Bi2Sb2Te5Se(010) surface (Cm, monoclinic), slab thickness = 4.3 Å
functional: PBE
specific surface energy: 0.17 J m⁻²

antifluorite K2Se
functional: HSE06@PBE
theoretical band-gap energy: 2.90 eV

baddeleyite-type HfO2(001) surface, slab thickness = 10.6 Å
functional: r2SCAN
ionization potential: 7.48 eV

In2AlAsSb2 (Imm2, orthorhombic), -4.5% biaxial strain in the (001) plane, {001} in the parent tetragonal cell
functional: PBE
a: 4.270 Å
unit cell dimension b: 4.308 Å
cell length c: 19.83 Å

ordered Ge0.5Si2.5N4 (R-3m, rhombohedral), In substitutional on Ge (In_Ge), 1/4 substitution
functional: PBE
theoretical maximum gap around the Fermi energy: 2.264 eV
theoretical E_LUMO − E_HOMO: 0.000 eV

RbSrCO3F(11-20) surface (P-6m2, hexagonal), slab thickness = 13.2 Å
functional: HSE06
electron affinity: 1.42 eV

SrMgO4 (P21/c, monoclinic)
functional: PBEsol
incompressibility: 105 GPa

Sr2Pt2Cd (Immm, orthorhombic)
functional: PBE
volume: 25.8 A^3/atom
expt.: volume = 24.86 Å³/atom (293 K, diffraction)

ordered Ge0.25Si0.75(11-20) surface (P3m1, trigonal), H-passivated thin film, t = 5.8 Å
functional: HSE06@PBE
electron affinity: 2.71 eV

Li2TaNbO6 (R3, rhombohedral), Mo substitutional on Ta (Mo_Ta), 1/4 substitution
functional: PBE
a: 5.182 Å
cell length c: 13.94 Å
⟨d⟩ from the doped site to its 6 NNs: 1.983 Å
ΔV/V (per-atom volumes): -0.396 %

orthorhombic perovskite SrHfO3 (Pnma, orthorhombic)
functional: PBEsol
volume: 13.4 A^3/atom

La2PtAu (Amm2, orthorhombic), Sr substitutional on La (Sr_La) (next to 3 Au and 4 Pt), doped with 8.33% strontium
functional: PBE
density of states within about 0.4 eV of the Fermi energy: 0.783 states/eV per atom

CaGa4O7 (C2/c, monoclinic)
functional: PBE
a: 13.29 Å
unit cell dimension b: 9.233 Å
cell length c: 5.688 Å

In2Ga2AlP5 (R3m), (11-20) surface, 4.0 Å film
functional: PBE
specific surface energy: 0.51 J m⁻²

TiO2 (P3121, trigonal), F substitutional on O (F_O), 1/18 substitution
functional: r2SCAN+D3(BJ)-ATM
net spin magnetic moment per cell: 0.998 Bohr magnetons
max. atomic spin moment m_s: 0.210 Bohr magnetons

MnFeSe2(11-20) surface (P-3m1, trigonal), slab thickness = 3.8 Å
functional: PET-OMat-S (machine-learned potential)
specific surface energy: 0.11 J m⁻²

cuprite (Cu2O), (111)-oriented surface, slab thickness = 7.3 Å
functional: HSE03
theoretical E_g (direct): 1.730 eV
expt.: bulk Cu2O (Pn-3m): band gap = 2.17 eV (0 K, direct)

beta-MgCl2 (P-3m1, trigonal), S substitutional on Cl (S_Cl), 1-in-36 doping, with +1% equibiaxial strain parallel to (0001)
functional: PBEsol+D3(BJ)
net spin magnetic moment per cell: 1 Bohr magnetons
max. atomic spin moment m_s: 0.769 Bohr magnetons

GaAl2As2Sb (P3m1, trigonal), neutral vacancy on the As sublattice (V_As) (next to 1 Al and 3 Ga), 24 atoms per supercell, pure elements as reference
functional: LDA
remark: doubtful
formation energy: 2.72 eV

Ti2Mo2CN (Imm2, orthorhombic)
functional: SevenNet-0 (machine-learned potential)
formation energy: -0.79 eV/atom

Ga5Al2As7 (Cm, monoclinic), Zn substitutional on Ga (Zn_Ga) (site 2 of 5), 1/15 substitution
functional: r2SCAN
remark: doubtful: it includes the strain energy of another functional's geometry
substitutional energy: 0.82 eV

SrCaPCl(110) surface (P4/mmm, tetragonal), slab thickness = 9.1 Å
functional: HSE06
theoretical E_g (direct): 1.645 eV

InS (C2/m), sheet, 3 layers
functional: PBEsol+D3(BJ)
theoretical E_g (direct): 1.754 eV
expt.: bulk InS (orthorhombic, Pnnm): smallest direct gap = 2.58 eV (single crystal, 10 K, optical absorption)

SnPbSTe(11-20) surface (R3m, rhombohedral), slab thickness = 4.4 Å
functional: PBE
mean nearest-neighbour (NN) spacing: 2.746 Å
slab thickness d between the centres of the outermost atoms: 2.172 Å
shortest nearest-neighbor distance: 2.618 Å

Al2In2P3As (Amm2)
functional: B3LYP
theoretical band-gap energy: 2.67 eV

CeFeSi (P4/nmm, tetragonal)
functional: PBE
net spin moment: 0.09 μB/atom

GaAl2P2As (P3m1), neutral Ga-on-As antisite, 24-atom cell, from the pure elements
functional: LDA
remark: doubtful: it includes the strain energy of another functional's geometry
formation energy: 1.94 eV

LiAuSn2 (P-3m1, trigonal), In substitutional on Li (In_Li), 1/9 substitution
functional: r2SCAN
a: 4.402 Å
cell length c: 5.532 Å
⟨d⟩ from the doped site to its 8 NNs: 3.013 Å
ΔV/V (per-atom volumes): 1.825 %

GeSi3C3Sn (P3m1, trigonal)
functional: PBE
formation energy: 0.40 eV/atom

ordered SnS0.5Se0.5 (Pmn21, orthorhombic)
functional: r2SCAN
theoretical E_g (direct): 1.287 eV

MgZn3CdO5 (Cm, monoclinic)
functional: SevenNet-l3i5 (machine-learned potential)
energy of mixing ΔE_mix (reference states: MgZn4O5 and MgCd4O5, both in space group Cm): 8.577 meV/atom

TaMoN2, (10-10) film, about 8 Å thick, with C for the outermost N
functional: PBEsol
density of states within about 0.2 eV of the Fermi energy: 0.433 states/eV per atom